Computed values

[DFT (r2SCAN)] Al [Fm-3m], Cd substituting for Al, 1 in 27: DOS within ~0.4 eV of E_F = 0.353 states/eV per atom
[DFT (r2SCAN)] Ir2Si2TaZr [Pmn21], Ir_Zr^{×}, 24-atom supercell: DOS within ~0.4 eV of E_F = 0.430 states/eV per atom
[DFT (PBEsol)] CuNiSi [F-43m], Ag_Cu, site fraction 1/8: DOS within ~0.4 eV of E_F = 0.476 states/eV per atom
[rVV10] B2CTe [R3m], Se_Te, site fraction 1/7: DOS within ~0.4 eV of E_F = 0.204 states/eV per atom
[GFN1-xTB (tight binding)] Ge: DOS within ~0.4 eV of E_F = 0.062 states/eV per atom
[DFT (PBE)] Pt2Ru [Immm], V_Ru^{×}, 27-atom supercell: DOS within ~0.4 eV of E_F = 1.337 states/eV per atom
[rev-vdW-DF2] S3SeTaW [C2/m] (remark: doubtful): DOS within ~0.4 eV of E_F = 0.438 states/eV per atom
[optB88-vdW] CN2NbTi2 [Imm2], P_N (site 2 of 2), x_P = 25%: DOS within ~0.4 eV of E_F = 0.382 states/eV per atom
[rev-vdW-DF2] NbSe4W [P-6m2], V_Se^{×} (next to 3 Nb), 24-atom supercell: DOS within ~0.4 eV of E_F = 0.276 states/eV per atom
[DFT (PBE)] As2Fe2Sr [I4/mmm] (remark: doubtful): DOS within ~0.4 eV of E_F = 0.747 states/eV per atom
[DFT (PBE)] PdPtSi2 [Pmn21]: DOS within ~0.4 eV of E_F = 0.281 states/eV per atom
[DFT (PBEsol)] Ti3Al3Si2C4 [P3m1], neutral Al vacancy (site 2 of 3), 48-atom cell: DOS within ~0.4 eV of E_F = 0.275 states/eV per atom
[DFT (PBE)] ZrTiSi4 [F222]: DOS within ~0.4 eV of E_F = 0.341 states/eV per atom
[DFT (PBEsol)] Hf3ZrMoWN6 [R3]: DOS within ~0.4 eV of E_F = 0.399 states/eV per atom
[r²SCAN+rVV10] Al4MoRu [Cmmm], Pb_Al (next to 9 Al, 2 Mo and 3 Ru), site fraction 1/24: DOS within ~0.4 eV of E_F = 0.764 states/eV per atom
[revTPSS] Fe2Co3Ni3 [P-4m2], Pd substituting for Ni (next to 4 Co, 4 Fe and 4 Ni), 16.7% Pd: DOS within ~0.4 eV of E_F = 0.775 states/eV per atom, spin polarisation near the Fermi level = -57.70 %, total spin moment per cell = 24.79 Bohr magnetons, highest spin moment of any atom = 2.891 Bohr magnetons
[LAK] ZrMoN2 [P-6m2]: DOS within ~0.4 eV of E_F = 0.218 states/eV per atom
[DFT (PBEsol)] L12 LaSn3 [Pm-3m], Sr substituting for La, 1 in 8: DOS within ~0.4 eV of E_F = 0.550 states/eV per atom
[optB88-vdW] NbTa [Pm-3m]: DOS within ~0.4 eV of E_F = 1.387 states/eV per atom
[optB88-vdW] MoNbSe4 [P-6m2], vanadium replacing Mo, site fraction 1/4 (remark: doubtful: the cells may differ in a second way, such as a distortion that only some of them made, so their differences needn't come from the stated change): DOS within ~0.4 eV of E_F = 0.510 states/eV per atom
[DFT (PBE)] B2CLuNi2 [I4/mmm] (remark: doubtful: the average over energy may be far from the value at the Fermi level itself, and can even change the other way): DOS within ~0.4 eV of E_F = 0.407 states/eV per atom
[DFT (r2SCAN)] CHfN2Zr2 [P3m1], V_Hf^{×}, 24-atom supercell: DOS within ~0.4 eV of E_F = 0.172 states/eV per atom
[DFT (PBEsol)] Ba2NbO6Ti [P4/mmm], Sr_Ba, site fraction 1/6: DOS within ~0.4 eV of E_F = 0.205 states/eV per atom
[PBE+D3(BJ)] VPtSe2Te2 [Pm], N substituting for Se (next to 2 Pt and 1 V), 1 in 8: DOS within ~0.4 eV of E_F = 0.495 states/eV per atom, spin polarisation near the Fermi level = 41.60 %, total spin moment per cell = 3.238 Bohr magnetons, highest spin moment of any atom = 0.945 Bohr magnetons
[DFT (PBEsol)] AuCu3-type Sn3Y: DOS within ~0.4 eV of E_F = 0.502 states/eV per atom
[DFT (LDA)] Pt3S2Se6Sn [P3m1], Cl_Se (site 6 of 6), x_Cl = 4.17%: DOS within ~0.4 eV of E_F = 0.182 states/eV per atom
[DFT (PBEsol)] CaMnSi [P4/nmm]: DOS within ~0.4 eV of E_F = 0.716 states/eV per atom, spin polarisation near the Fermi level = -15.19 %, highest spin moment of any atom = 1.904 Bohr magnetons; vs measured: ordered moment 3.27 μB (powder, for Mn, neutron diffraction)
[DFT (r2SCAN)] Hf2ZrW3N6 [P3]: DOS within ~0.4 eV of E_F = 0.146 states/eV per atom, mixing energy relative to HfWN2 and ZrWN2 in the P-6 structure = 2.448 meV atom⁻¹
[vdW-DF-cx] TiTaAl6 [P4/mmm], Pb substituting for Al (next to 8 Al and 4 Ta), 1 in 24: DOS within ~0.4 eV of E_F = 0.306 states/eV per atom
[DFT (r2SCAN)] CInZr2 MAX phase [P63/mmc], Sn_In, site fraction 1/8: DOS within ~0.4 eV of E_F = 0.282 states/eV per atom
[DFT (PBEsol)] Pt2CuAl [P4/mmm], neutral Cu vacancy, 32-atom cell: DOS within ~0.4 eV of E_F = 0.255 states/eV per atom
[WC] kotulskite (PdTe), Au_Pd, site fraction 1/16: DOS within ~0.4 eV of E_F = 0.508 states/eV per atom